formula, symmetry, case, method, remark, result, experiment
Ba3RuTi2O9, P4/mmm, -, LAK, doubtful: it includes the strain energy of another functional's geometry, formation energy per atom -3.03 eV/atom, -
rhombohedral Sb, -, -, MACE-MPA-0 (machine-learned potential), doubtful: it relaxed to a cell whose proportions differ from the given one's by over 8%, mean atomic volume 32.4 Å3/atom, "volume = 29.99 Å³/atom (78 K, diffraction)"
NbTaO4, P-42_1m, "+0.75% shear, axes [001] and [100]", GGA-PBE, -, mean distance to the closest neighbouring atom 2.027 angstrom; shortest Ta–X distance (X in the first shell) 2.025 angstrom; maximum first-shell Ta–neighbour separation r_max 2.071 angstrom, -
GaAuZnO4, R3m, -, MACE-MPA-0 (machine-learned potential), -, minimum optical phonon frequency ω_min at the Γ point (imaginary modes negative) -192.4 cm⁻¹, -
Ge3Sn, P6_3mc, -, GGA-PBEsol, -, formation energy per atom 0.05 eV/atom, -
Si, C2/m, -, r²SCAN, without LO-TO splitting, maximum zone-center phonon frequency (no LO-TO splitting) 542 cm⁻¹, "Si (diamond, Fd-3m): highest zone-centre phonon = 519.5 cm⁻¹ (Raman)"
W2S3Se, Cm, ε_biax = +1% in the (100) plane, PBE0, -, calculated VBM–CBM gap 1.98 eV, -
TiCuAg2, P4/mmm, under 16 GPa, AM05, -, electronic density of states near the Fermi level (within about 0.2 eV) 1.360 states/eV per atom; spin polarisation near the Fermi level 39.53 %; maximum atom-resolved spin moment 1.073 Bohr magnetons, -
defect chalcopyrite Ga2CdSe4, -, ε_biax = +1% in the (110) plane, SevenNet-l3i5+D3(BJ) (machine-learned potential), -, E_strained − E_unstrained 1.080 meV/atom; mean biaxial stress (tension positive) 0.679 GPa, -
Na3LiCl3I, R3m, -1% biaxial strain in the (0001) plane, GGA-PBEsol, -, conduction-band effective mass 0.38 m_e, -
MoSnTe4, P2/m, -, SevenNet-0 (machine-learned potential), doubtful: it includes the strain energy of another functional's geometry, formation energy per atom -0.18 eV/atom, -
ZrHfO4, I4_1/a, "under uniaxial strain of +1.6% in the [001] direction, other dimensions fixed", GGA-PBE, -, E_strained − E_unstrained 2.061 meV/atom; uniaxial normal stress (compression negative) 3.814 GPa, -
BN, -, "sheet, +0.8% in-plane biaxial strain", PET-OMat-S+D3(BJ) (machine-learned potential), without LO-TO splitting, maximum zone-center phonon frequency (no LO-TO splitting) 1305 cm⁻¹, -
CsCl-type CsI, -, ε_biax = -2.4% in the (110) plane, SCAN, -, mean atomic volume 47.0 Å3/atom, unstrained CsI (Pm-3m): volume = 47.62 Å³/atom (diffraction)
PdLa2Si6, Amm2, -, GGA-PBE, -, mean atomic volume 20.7 Å3/atom, -
Si2GeSn, P3m1, -, r²SCAN, -, electronic density of states near the Fermi level (within about 0.2 eV) 0.068 states/eV per atom, -